Q: What does DFT (PBEsol) give for Au2S2Sr [P-3m1, trigonal]?
A: The E_form is -0.71 eV per atom.

Q: What does DFT-LDA give for GePd8 [I4/mmm, tetragonal]?
A: The cell volume per atom is 14.1 Å3/atom.

Task: estimate the r2SCAN+SOC result for Al2B2P3Sb [P3m1, trigonal].
Answer: E_form -0.08 eV per atom

Task: estimate the MS-PBEl result for ordered Hg0.2Mg0.8S0.6Se0.4 [Imm2, orthorhombic] (remark: doubtful: it includes the strain energy of another functional's geometry).
Answer: E_form -1.13 eV per atom

Q: What does DFT (PBEsol) give for Bi2HfO6Sn [R3, rhombohedral]?
A: The cell volume per atom is 14.9 Å3/atom.

Task: estimate the r2SCAN meta-GGA result for L12-ordered AgCu3.
Answer: E_form 0.10 eV per atom

Task: estimate the rev-vdW-DF2 result for Ac4SiGeI4 [P2/m] (+2.4% biaxial strain in the (001) plane, other dimensions held).
Answer: theoretical energy gap 0.49 eV

Task: estimate the r2SCAN+D3(BJ)-ATM result for C4H8N2O2Se [P-1, triclinic] (pressure: 1.5 GPa).
Answer: cell volume per atom 8.9 Å3/atom

Q: What does r2SCAN meta-GGA give for ordered Y2Hf0.5Zr1.5O7 [R-3m, rhombohedral] (in the Y4HfTi3O14 lattice)?
A: The avg. NN distance rNN is 2.079 Å and the average of the 6 shortest interatomic distances from the Zr site is 2.040 Å.

Q: What does PET-MAD-S 1.6+D3(BJ) (machine-learned potential) give for La6O12U [R-3, rhombohedral] ((0001) in-plane biaxial strain of +1.5%, no out-of-plane cell relaxation)?
A: The strain energy per atom is 6.270 meV per atom and the mean biaxial stress (tension positive) is 3.939 GPa.

Task: estimate the AM05 result for Nb2Se3 [P21/m, monoclinic].
Answer: theoretical energy gap 0.00 eV
When it is measured, the band gap is 0 eV (a metal, no gap).

Task: estimate the HSE06 hybrid DFT result for Mg4NiRhCo2Sb4 [I222].
Answer: theoretical energy gap 0.00 eV

Task: estimate the HSE06 hybrid DFT result for Zr8Ir5RhFe2 [Cm].
Answer: density of states within about 0.4 eV of the Fermi energy 0.537 states/eV per atom

Q: What does DFT (PBEsol) give for BrF2Rb [R-3m, rhombohedral]?
A: The hole effective mass mh* harmonically averaged over directions is 2.683 m_e, the single-crystal elastic constant C11 is 21.24 GPa, the single-crystal elastic constant C12 is 12.03 GPa, the single-crystal elastic constant C13 is 13.59 GPa and the single-crystal elastic constant C33 is 23.36 GPa.

Q: What does DFT (PBEsol) give for Fe2Ge2Yb [I4/mmm, tetragonal] (magnetic moments reversed on every other (001) plane) (remark: doubtful)?
A: The density of states within about 0.4 eV of the Fermi energy is 2.694 states/eV per atom.

Task: estimate the DFT (PBEsol) result for LaNa2S4Y [I-4m2, tetragonal].
Answer: Hill shear modulus 29.98 GPa, VRH-averaged elastic modulus E 75.39 GPa, single-crystal elastic constant C11 136.2 GPa, single-crystal elastic constant C12 29.82 GPa and single-crystal elastic constant C13 25.34 GPa